First-principles data

According to MACE-MPA-0 (machine-learned potential), Cd2SiO4 (space group Pbam) has a cell volume per atom of 11 Å³ per atom.

According to GGA-PBE, rhombohedral Cs2PtCl3I3 (space group #160) has a cell volume per atom of 40 Å³ per atom.

According to GGA-PBEsol, monoclinic SnGeS3Se (space group #12) has a cell volume per atom of 22 Å³ per atom.

According to SevenNet-l3i5 (machine-learned potential), HfTa2NbC4 (space group P-1) has a cell volume per atom of 12 Å³ per atom.

Measurements on ZrAl3 (I4/mmm) find a volume of 17.28 Å³/atom (diffraction). At the GGA-PBEsol level, L12 ZrAl3 (space group Pm-3m) shows a cell volume per atom of 17 Å³ per atom.

According to SevenNet-l3i5 (machine-learned potential), rhombohedral gallium aluminum oxide GaAlO3 (space group #155) has a cell volume per atom of 9 Å³ per atom.

According to GGA-PBE, rhombohedral Au3Y3SeS5 (space group #146) has a cell volume per atom of 25 Å³ per atom.

According to SevenNet-0 (machine-learned potential), TaPO (space group P21/c) has a cell volume per atom of 14 Å³ per atom.

At the PET-OMat-S (machine-learned potential) level, In2AsSb (space group P3m1) shows a cell volume per atom of 33 Å³ per atom.

At the DFT-LDA level, monoclinic Mg4SeSTe2 (space group #6) shows a cell volume per atom of 27 Å³ per atom.

According to SevenNet-l3i5 (machine-learned potential), orthorhombic tantalum molybdenum iridium silicide TaMoIr2Si2 (space group #26) has a cell volume per atom of 15 Å³ per atom.

At the PET-OMat-S (machine-learned potential) level, tetragonal Cd2ZnS2Se (space group #119) shows a cell volume per atom of 25 Å³ per atom.